First-principles data

formula; symmetry; case; observed; functional; result
LiCuFeSnS4; I-4; -; -; r2SCAN with the gap of HSE06, with independent particles; "film's extinction coefficient k at 193 nm 1.23; film's refractive index n at 193 nm 2.47"
CuHgZnAlTe4; I-4; -; -; an optimally tuned hybrid (PBE-based); "tuned share of exact exchange at short range 31.4 %; spread of the Wannier function that it's tuned on 3.98 Å²"
MgCd3Si4P8; C2; -; -; HSEsol; "theoretical band gap with spin-orbit coupling 1.88 eV; density 3.62 g/cm³; energy above competing phases -1 meV/atom"
LiGe3N4; Pbca; gap: G0W0, wavelength: 193, period: 100, width: 30, height: 150; -; r2SCAN+rVV10 with the gap of G0W0@r2SCAN, with independent particles; "film's refractive index n at 193 nm 2.73; film's extinction coefficient k at 193 nm 0.76"
Sr2AuSi3; P6/mmm; -; -; Meep, on r2SCAN; "wire grid's extinction ratio at 365 nm 30.9 dB; wire grid's transmittance at 365 nm 65 %"
Tl2Sb3AsO12; P312; -; -; r2SCAN+rVV10; "shear modulus 44 GPa; Young's modulus 117 GPa"
TaNbN2; Pm; (20-1) surface; -; r²SCAN; surface energy 3.08 J/m²
La3MnN5; I4/mcm; -; -; r²SCAN; magnetic moment 0.11 μB per atom
PaC; P63/mmc; -; -; r²SCAN; formation energy -0.52 eV per atom
Ba2BeTe3; Pnma; -; -; r²SCAN; volume 35.0 Å³ per atom
orthorhombic AgInS2; -; bands: hse06, direction: fastest, kelvin: 300, field: 100, length: 50; -; ensemble Monte Carlo (on r2SCAN's valleys corrected by HSE06); "maximum drift velocity of electrons 1.99 10⁷ cm/s; field at which electrons reach 90% of their maximum velocity 31 kV/cm; field at the electrons' peak velocity 41 kV/cm; fall of the electrons' velocity between the field of its maximum and twice that field 33 %; drift velocity of electrons at 100 kV/cm 1.15 10⁷ cm/s; mean energy of electrons at 100 kV/cm 1.021 eV"
TiC; P63/mmc; -; TiC (Fm-3m): volume = 10.13 Å³/atom (diffraction); r²SCAN; volume 10.4 Å³ per atom